formula & symmetry & system & functional & remark & result & measured \\
\hline
SrBa2F6 & P-3m1 & +2.25% shear strain between [0001] and [11-20] & rev-vdW-DF2 & doubtful: it includes the strain energy of another functional's geometry & E_strain 0.829 meV per atom & - \\
In₂Ga₂AsBi₃ & #160 & - & MACE-MPA-0+D3(BJ) (machine-learned potential) & - & Voigt–Reuss–Hill shear modulus 14.65 GPa; VRH-averaged elastic modulus E 39.93 GPa; elastic constant C11 72.08 GPa; elastic constant C12 39.01 GPa; elastic constant C13 34.42 GPa; elastic constant C33 77.22 GPa & - \\
PbZnSSe & P3m1 & - & HSE06@PBE & - & calculated lowest direct bandgap 1.616 eV & - \\
TaNb₆N₇ & #148 & - & optB88-vdW & doubtful: it includes the strain energy of another functional's geometry & ΔEf -1.35 eV atom⁻¹ & - \\
Ba2BiTaO6 & P21/c & - & GGA-PBEsol & - & ΔEf -2.54 eV atom⁻¹ & - \\
KCu₃O₂ & #166 & - & GGA-PBEsol & - & calculated VBM–CBM gap 1.25 eV & - \\
Ga₂Al₂N₃P & #25 & - & PET-OMAD-S (machine-learned potential) & - & ΔEf -0.75 eV atom⁻¹ & - \\
Fe₆CoPt & #123 & +0.5% equibiaxial strain in (001) & GGA-PBEsol & - & average volume per atom 11.8 Å^3/atom & - \\
MgBeZn2S4 & R3m & +2.4% uniaxial strain along [1-100], other dimensions held & GGA-PBEsol & - & calculated lowest direct bandgap 2.514 eV & - \\
SrLi₄CTe & #160 & pressure: 9 GPa & GGA-PBE & - & lowest zone-center optical phonon frequency (negative if imaginary) 87.81 1/cm & - \\
EuZn₂As₂ & #164 & - & MACE-MPA-0 (machine-learned potential) & - & average volume per atom 22.1 Å^3/atom & - \\
WTiSi₂ & #6 & -0.8% [100] uniaxial strain & PET-MAD-S 1.6 (machine-learned potential) & - & average volume per atom 14.3 Å^3/atom & - \\
PbGe7 & Pmm2 & - & GGA-PBE & - & D(E) averaged from about 0.4 eV below to about 0.4 eV above EF 0.116 states/eV per atom; Voigt–Reuss–Hill shear modulus 32.17 GPa; VRH-averaged elastic modulus E 79.32 GPa & - \\
In₂Ga₅P₇ & #160 & +4.5% [11̄00] uniaxial strain & GGA-PBEsol & - & mean strain normal to the load axis -1.040 % & - \\
K5NBr2 & P4/mmm & - & DFT-LDA & doubtful & D(E) averaged from about 0.2 eV below to about 0.2 eV above EF 0.219 states/eV per atom & - \\
Sn2SiGeO8 & Pmmm & - & DFT-LDA & doubtful: it includes the strain energy of another functional's geometry & total-energy difference E − E(ordered Imm2) 20.56 meV per atom & - \\
HfTa2V4N7 & C2/m & - & SevenNet-0 (machine-learned potential) & - & lowest zone-center optical phonon frequency (negative if imaginary) 62.23 1/cm & - \\
tetragonal rutile tin dioxide & - & -1.5% [001] uniaxial strain & GGA-PBEsol & - & mean strain normal to the load axis 0.563 % & - \\
SnWO5 & I4mm & at 4 GPa & GGA-PBE & - & average volume per atom 18.4 Å^3/atom & - \\
B3 aluminum phosphide & - & -1% equibiaxial strain in (001) & GGA-PBE & - & calculated VBM–CBM gap 1.50 eV & unstrained AlP (F-43m): band gap 2.45 eV (300 K) \\
Ga₂Al₂P₃As & #38 & +2.4% [010] uniaxial strain & PBEsol+D3 & - & calculated VBM–CBM gap 1.19 eV & - \\
Cd₂Mn₃O₈ & #12 & +1.5% equibiaxial strain in (010) & PBEsol+U & - & maximum local spin moment 2.958 μ_B & - \\
β′-ZnAg & Pm-3m & - & RPBE & - & elastic constant C44 48.11 GPa; Poisson's ratio νH in the Hill approximation 0.381 & C44 54.8 GPa (ultrasonic pulse-echo data of Matsuo 1980) \\
GaAlO₃ & #8 & +1% equibiaxial strain in (001) & HSE06@PBE & - & calculated VBM–CBM gap 4.65 eV & GaAlO3 (alloy, R-3c): band gap 6.45 eV (film, XPS energy-loss onset) \\